Simulation summary

ScNb (space group P-3m1) (2 + 2 superlattice) was studied in MACE-MPA-0 (machine-learned potential) (remark: doubtful: it relaxed to a cell whose proportions differ from the given one's by over 8%), where its mean atomic volume equals 21.4 Å³ per atom.
Within DFT-PBEsol, In2AlN3 (space group P3m1) is found to have a mean atomic volume of 13.8 Å³ per atom.
Pb4C2SnGe (space group P3m1) (2 + 2 superlattice) was studied in DFT (LDA), where its mean atomic volume equals 24.3 Å³ per atom.
SrPd2AsSb (space group I4mm) was studied in DFT-PBE, where its mean atomic volume equals 22.4 Å³ per atom.
HfTiCO (space group R3m) was studied in SevenNet-0 (machine-learned potential), where its mean atomic volume equals 11.2 Å³ per atom.
Within DFT-PBE, Ga2NP (space group R3m) is found to have a mean atomic volume of 16.2 Å³ per atom.
Within DFT-PBE, AlAg (space group P4/mmm) (1 + 1 superlattice) is found to have a mean atomic volume of 17.0 Å³ per atom. Measurements on AlAg (R-3m) find a volume of 17.18 Å³/atom (diffraction).
Within DFT-PBEsol, MgCdSeS (space group Pc) (2 + 2 superlattice) is found to have a mean atomic volume of 25.3 Å³ per atom.
Within PET-MAD-S 1.6 (machine-learned potential), MgZnSi2N4 (space group P3m1) (2 + 2 superlattice) is found to have a mean atomic volume of 10.6 Å³ per atom.
Within PET-OMat-S (machine-learned potential), stannite Cu2MnSnS4 (space group I-42m) is found to have a mean atomic volume of 20.6 Å³ per atom.
Within DFT-PBEsol, TaNb3Bi2P2 (space group Pmm2) is found to have a mean atomic volume of 19.0 Å³ per atom.
Within MS2, HgPbMg2Se4 (space group P3m1) (1 + 1 superlattice) is found to have a mean atomic volume of 29.8 Å³ per atom.
Within DFT-PBEsol, LaYO3 (space group P3m1) (1 + 1 superlattice) is found to have a mean atomic volume of 14.6 Å³ per atom.
Within DFT-PBE, Al2SbAs (space group Pmn21) (2 + 2 superlattice) is found to have a mean atomic volume of 26.7 Å³ per atom.
Within DFT-PBE, Co2AgPd (space group P-6m2) (2 + 2 superlattice) is found to have a mean atomic volume of 14.0 Å³ per atom.
Within DFT-PBEsol, V3Mn3SnPb (space group P-6m2) (1 + 1 superlattice) is found to have a mean atomic volume of 14.4 Å³ per atom.
Within rev-vdW-DF2, SnPtSe4 (space group C2/m) is found to have a mean atomic volume of 23.8 Å³ per atom.
SnGeSi6 (space group P3m1) (1 + 1 superlattice) was studied in DFT-PBE, where its mean atomic volume equals 22.5 Å³ per atom.
RuOs (space group P-6m2) (3 + 3 superlattice) was studied in DFT-PBEsol, where its mean atomic volume equals 13.6 Å³ per atom.
Within PET-OMat-S (machine-learned potential), MnP-type PdSi (space group Pnma) is found to have a mean atomic volume of 15.1 Å³ per atom. Measurements on it find a volume of 14.51 Å³/atom (diffraction).
Ru (space group Fm-3m) was studied in MACE-MPA-0 (machine-learned potential), where its mean atomic volume equals 14.0 Å³ per atom. Measurements on Ru (P63/mmc) find a volume of 13.57 Å³/atom (diffraction).
Within SevenNet-0 (machine-learned potential), Sc4AlGaN6 (space group P4/mmm) (1 + 1 superlattice) is found to have a mean atomic volume of 10.7 Å³ per atom.
Within PET-MAD-S 1.6+D3(BJ) (machine-learned potential), MgCdZn2S3Te (space group Pmm2) (1 + 1 superlattice) is found to have a mean atomic volume of 23.4 Å³ per atom.
Within DFT (LDA), VSnSe2S2 (space group Pm) (1 + 1 superlattice) is found to have a mean atomic volume of 20.6 Å³ per atom.
Within MACE-MPA-0 (machine-learned potential), BaSrZrSnO6 (space group Pmmm) (1 + 1 superlattice) is found to have a mean atomic volume of 14.7 Å³ per atom.
SnCdSeS (space group P3m1) (3 + 3 superlattice) was studied in DFT-PBEsol, where its mean atomic volume equals 23.0 Å³ per atom.
Hf2SiGeO8 (space group Cmmm) (1 + 1 superlattice) was studied in SevenNet-l3i5 (machine-learned potential), where its mean atomic volume equals 10.8 Å³ per atom.
bct Sn (space group I4/mmm) was studied in PET-OMAD-S (machine-learned potential), where its mean atomic volume equals 26.2 Å³ per atom. When it is measured, the volume is 29.51 Å³/atom (diffraction).
AlInGaP2As (space group Pmm2) (2 + 2 superlattice) was studied in PET-MAD-S 1.6 (machine-learned potential), where its mean atomic volume equals 22.9 Å³ per atom.
cubic MgRbF3 was studied in PET-MAD-S 1.6+D3(BJ) (machine-learned potential), where its mean atomic volume equals 13.2 Å³ per atom.
Within rev-vdW-DF2, TaMoSe4 (space group P-6m2) is found to have a mean atomic volume of 21.3 Å³ per atom.
CdHgO2 (space group P3m1) was studied in SevenNet-l3i5 (machine-learned potential), where its mean atomic volume equals 17.8 Å³ per atom. When CdHgO2 (C2/m) is measured, the volume is 15.04 Å³/atom (diffraction).